Within PBEsol, C15 Co2Nb in Fd-3m is found to have a volume of 12.2 Å³ per atom. Experiment gives it a volume of 12.95 Å³/atom (diffraction). Within r2SCAN, AlB2-type MgB2 is found to have a volume of 9.5 Å³ per atom. When it is measured, the volume is 9.68 Å³/atom (diffraction). Bi2SrHg4 in R-3m was studied in r2SCAN, where its volume equals 30.2 Å³ per atom. VCoS3 in P21/m was studied in MACE-MPA-0 (machine-learned potential), where its volume equals 15.4 Å³ per atom. Cu2RbCsSSe in Cm (2 + 2 superlattice) was studied in PET-MAD-S 1.6 (machine-learned potential), where its volume equals 33.5 Å³ per atom. Mg2RuAg in P4/mmm was studied in r2SCAN, where its volume equals 16.1 Å³ per atom. Within r2SCAN, CdZnCa2P2 in P2/m (2 + 2 superlattice) is found to have a volume of 22.8 Å³ per atom. Within mBEEF, CdCoLa2Mg in P4/mmm is found to have a volume of 26.8 Å³ per atom. Within PBEsol, ZnCsAs in P63/mmc is found to have a volume of 29.9 Å³ per atom. Within SevenNet-0 (machine-learned potential), M'-TaYO4 in P2/c is found to have a volume of 12.7 Å³ per atom. When it is measured, the volume is 12.22 Å³/atom (diffraction). GaAgCuRuSc4 in R3m (1 + 1 superlattice) was studied in PBEsol, where its volume equals 17.4 Å³ per atom. Within PET-OMat-S (machine-learned potential), Fe7ZrHf in C2/m (2 + 2 superlattice) is found to have a volume of 13.4 Å³ per atom. Within PET-OMat-S (machine-learned potential), InHfN2 in P4/mmm (3 + 3 superlattice) is found to have a volume of 12.5 Å³ per atom. Ni2YGe2 in P4/nmm was studied in HSE06, where its volume equals 15.7 Å³ per atom. Cr4AsP in P4/nmm (2 + 2 superlattice) was studied in LDA (remark: not the ground state), where its volume equals 13.3 Å³ per atom. Within PET-OMat-S (machine-learned potential), MnAsTe2 in R-3m (4 + 4 superlattice) is found to have a volume of 25.1 Å³ per atom.